Task: estimate the DFT-r2SCAN result for the CaCuSb (11$\bar{2}$4) surface (No. 194).
Answer: surface energy γ 0.79 J m⁻²

Q: What does DFT-r2SCAN give for Na$_{4}$O$_{4}$Sn (No. 2)?
A: The calculated bandgap is 2.75 eV.

Q: What does r2SCAN+U give for BaMn$_{2}$O$_{4}$ (No. 60)?
A: The B$_{0}$ is 90 GPa.

Q: What does r2SCAN+rVV10 give for CaTe$_{4}$Y$_{2}$ (No. 10)?
A: The mass density is 5.06 g/cm³, the energy relative to competing phases is 13 meV per atom and the crystal binding energy relative to isolated atoms is 4.73 eV atom⁻¹.

Task: estimate the HSE06 with independent particles result for O$_{6}$PbZr$_{2}$ (No. 162).
Answer: HSE06 Abbe number 17.7, electronic dielectric constant ε$_{∞}$ (HSE06, IPA) 4.61 and optical absorption coefficient at 193 nm (HSE06 bands) 34.44 per μm

Q: What does r2SCAN+rVV10 give for O$_{4}$Sn$_{2}$Ti (No. 135)?
A: The net magnetization is 0.00 Bohr magnetons per atom.

Q: What does DFT-PBEsol give for B$_{2}$La$_{5}$N$_{4}$O$_{2}$ (No. 12)?
A: The mass density is 6.95 g/cm³, the energy relative to competing phases is -19 meV per atom and the DOS at the Fermi level is 0.23 per eV per atom.

Task: estimate the r2SCAN+rVV10 result for BaO$_{3}$Te (No. 11).
Answer: average volume per atom 18.3 Å3/atom
In the lab, it shows a volume of 18.76 Å³/atom (diffraction).